First-principles data

- Rb₂ZrCl₄Br₂ (space group I4/m, No. 87): HSE06 formation energy -2.03 eV atom⁻¹
- CaAg2SnS4 (space group I-42m): vdW-DF2 (remark: doubtful: it includes the strain energy of another functional's geometry) formation energy -0.81 eV atom⁻¹
- Cs₄RhO₄ (space group I4/m, No. 87): WC (remark: not the ground state; doubtful: it includes the strain energy of another functional's geometry) formation energy -1.33 eV atom⁻¹
- Ti₅Sb₃ (space group I4/mcm, No. 140): PET-OMat-S (machine-learned potential) formation energy -0.46 eV atom⁻¹
- ZnSnBiSb (space group Cc, No. 9): HSE06 (remark: doubtful: it includes the strain energy of another functional's geometry) formation energy -0.04 eV atom⁻¹
- MgIr₈ (space group I4/mmm, No. 139): SevenNet-0 (machine-learned potential) formation energy -0.11 eV atom⁻¹
- ordered Hf₀.₈₇₅Ti₀.₁₂₅C (space group C2/m, No. 12): PET-MAD-S 1.6 (machine-learned potential) formation energy -1.10 eV atom⁻¹
- KTaO₃ (space group C2/c, No. 15): HSE06 formation energy -2.64 eV atom⁻¹; vs measured: KTaO3 (perovskite, Pm-3m): formation enthalpy = -1408 kJ/mol (powder, calorimetry)
- La₄CoNi₃O₁₀ (space group P-1, No. 2): HSE06 formation energy -2.53 eV atom⁻¹
- InGa₂As₂Sb (space group Imm2, No. 44): r²SCAN formation energy -0.33 eV atom⁻¹
- Fr2BiF6 (space group P-3m1): r²SCAN formation energy -2.61 eV atom⁻¹
- LaCoBC (space group P4/nmm, No. 129): vdW-DF-cx (remark: doubtful: it includes the strain energy of another functional's geometry) formation energy -0.26 eV atom⁻¹